Calculated properties

With EAM (force field), we obtain for tetragonal Pt4NiCu3 (space group #123) (+3% axial strain in the [100] direction) a cell volume per atom of 12.8 Å3/atom. With DFT-PBEsol, we obtain for ScFeSb (space group P63mc) (spins alternating (11-20) planes) a cell volume per atom of 17.8 Å3/atom. Calculations on PbCd3S4 (space group Pm) with DFT-PBEsol yield a cell volume per atom of 26.6 Å3/atom. Calculations on monoclinic C16H11BrO (space group #14) (pressure: 2 GPa) with HSE06+D3 yield a maximum distance from H to its first-shell neighbors of 1.094 Å and a volume change of -11.90 %. With DFT (LDA), we obtain for monoclinic Pt2Cu3Au3 (space group #6) (Pm ordered phase, 43% dissimilar pairs) (remark: doubtful: it includes the strain energy of another functional's geometry) an E_f of 0.03 eV per atom. With DFT (r2SCAN), we obtain for tetragonal YAg2Ga2 (space group #139) (pressure: 10 GPa) a cell volume per atom of 17.9 Å3/atom. With rVV10, we obtain for FeCoPd6 (space group P4/mmm) (-2.25% biaxial strain in the (001) plane, other dimensions held) an E_strained − E_unstrained of 17.88 meV atom⁻¹ and a direction-averaged in-plane stress σip (positive for tension) of -9.059 GPa. With rev-vdW-DF2, we obtain for cubic TiCo (space group #221) (-2% equibiaxial strain in (110)) a mean density of states in a window of roughly ±0.2 eV centred on EF of 1.240 states/eV per atom, an average electron speed at the Fermi level of 3.220 10⁵ m/s, a spin polarization near the Fermi level of 2.77 % and a maximum site-projected spin moment of 0.540 μ_B. Calculations on tetragonal Sc6In2ON (space group #123) with r2SCAN+rVV10 yield a cell volume per atom of 17.5 Å3/atom. Calculations on tetragonal UMn2Ge2 (space group #139) with MS0 (remark: doubtful: the average over energy may be far from the value at the Fermi level itself, and can even change the other way) yield a mean density of states in a window of roughly ±0.2 eV centred on EF of 1.157 states/eV per atom. Calculations on tetragonal LaMnC2 (space group #76) with PET-OMat-S (machine-learned potential) (remark: without LO-TO splitting) yield a highest optical phonon frequency at Γ of 1124 cm^-1. Calculations on tetragonal PbHg4Se5 (space group #119) with PET-OMat-S (machine-learned potential) yield a cell volume per atom of 32.7 Å3/atom. Calculations on tetragonal Lu3Ru2Pt (space group #123) with MACE-MPA-0 (machine-learned potential) (remark: without LO-TO splitting) yield a highest optical phonon frequency at Γ of 146 cm^-1. As measured, Co0.5Pd0.5 (alloy, Fm-3m) at ambient pressure has an ordered moment of 1.97 μB (for Co, magnetic diffuse neutron scattering). Calculations on rhombohedral CoPd (space group #166) (pressure: 3 GPa) with PBEsol+SOC yield a mean density of states in a window of roughly ±0.2 eV centred on EF of 1.062 states/eV per atom, a maximum site-projected spin moment of 1.867 μ_B and a maximum absolute local orbital moment of 0.099 μ_B. With hybrid DFT (HSE06), we obtain for trigonal HfV2SiC4 (space group #156) (pressure: 4 GPa) a calculated band gap Eg of 0.00 eV. With DFT-PBEsol, we obtain for triclinic gallium orthotantalate (space group #1) an E_f of -2.49 eV per atom. With WC, we obtain for tetragonal ZnGa3 (space group #123) a mean density of states in a window of roughly ±0.2 eV centred on EF of 0.400 states/eV per atom and an average electron speed at the Fermi level of 11.74 10⁵ m/s. Calculations on triclinic C12H12Cl4N2Pd (space group #2) with PET-OMat-S+D3(BJ) (machine-learned potential) yield an E_f of -0.26 eV per atom. With hybrid DFT (HSE06), we obtain for rhombohedral MgCd6S7 (space group #160) (+1.5% equibiaxial strain in (0001)) a unit-cell edge length a of 4.209 Å, a lattice parameter c of 69.89 Å, a theoretical density of 4.289 g cm⁻³, a mean nearest-neighbour distance of 2.541 Å, a shortest Cd–neighbor distance in the first coordination shell of 2.556 Å and a maximum distance from Cd to its first-shell neighbors of 2.563 Å. When Mg2SiO4 (forsterite, Pnma) is measured, the band gap is 8.4 eV (single crystal). With DFT (r2SCAN), we obtain for trigonal dimagnesium silicate (space group #164) a calculated band gap Eg of 5.64 eV. Calculations on rhombohedral PdCo2Si4 (space group #166) with MACE-MPA-0 (machine-learned potential) yield a c44 of 71.87 GPa, a polycrystalline Poisson's ratio ν (Hill average) of 0.338, a longitudinal wave speed cL in a polycrystal of 6.184 km/s, a polycrystalline transverse sound velocity of 3.058 km/s and a Debye temperature from elastic wave velocities of 427.2 K. Calculations on monoclinic TeAsCl (space group #12) with LAK yield a calculated Eg (direct) of 1.257 eV. Calculations on orthorhombic Ti2Co7 (space group #69) with DFT (r2SCAN) (remark: doubtful) yield a bulk modulus K of 178 GPa. Calculations on orthorhombic Ca2LaAgSe4 (space group #65) with PBEsol+D3 (remark: doubtful: it includes the strain energy of another functional's geometry) yield an E_f of -1.70 eV per atom.